Calculated properties

Compound; Space group; experiment; Functional; Remark; Computed band gap [eV]
antifluorite Ag₂Te; -; Ag2Te (P21/c): band gap 0.06 eV (bulk); HSE; without spin-orbit coupling; 0.06
orthorhombic ZnIn₂O₄; No. 74; -; r²SCAN; -; 0.96
rhombohedral BiSbTe₃; No. 160; -; HSE; -; 0.64
monoclinic WMoO₄; No. 14; -; r²SCAN+U; -; 0.00
tetragonal GeSiO₄; No. 82; -; r²SCAN; -; 5.56
tetragonal LiCaPaF₈; No. 82; -; DD-RSH-CAM with spin-orbit coupling; -; 10.56
hexagonal antiperovskite Ba3SbN; P63/mmc; -; HSE; -; 1.48
rhombohedral ZnAlSbTe; No. 160; -; DD-RSH-CAM with spin-orbit coupling; -; 2.05
rhombohedral Rb₂Sn₂O₃; No. 166; -; evGW0; -; 2.59
orthorhombic Fe₄O₅; No. 63; -; PBE0; -; 0.00
AlVO4-type AlPO₄; No. 2; AlPO4 (phase not stated): optical gap 8.1 eV; HSE; -; 7.70
tetragonal Th₂Pt₄P₃; No. 119; -; r²SCAN; -; 0.00
AgInI4; I-4; -; HSE; -; 2.82
monoclinic Zn₂As₂O₇; No. 15; -; GW (G0W0@r²SCAN); -; 5.16
monoclinic Hf₅ZrN₅; No. 12; -; r²SCAN; -; 0.00
marcasite-type RuP₂; No. 58; band gap 0.8 eV (298 K, handbook value); HSEsol; -; 1.03
Ba5OS4; I4; -; r²SCAN; -; 2.66
monoclinic Sr₂Ir₃O₈; No. 12; -; r²SCAN; -; 0.23
monoclinic Li₃FeSi₂O₇; No. 4; -; HSE; -; 3.56
6H-perovskite Ba₃CaRu₂O₉; -; -; HSE; -; 2.74
LiGaAs2O7; C2; -; r²SCAN; -; 3.77
Cs3ScF6; P4/mnc; -; HSE; -; 8.53
Sr2BeN2; C2/m; -; HSE; -; 1.36
alpha-Zr₂N₂S; -; Zr2N2S (P63/mmc): optical gap 2.9 eV (film, nanostructure, 99 nm, ellipsometry); HSE; -; 1.42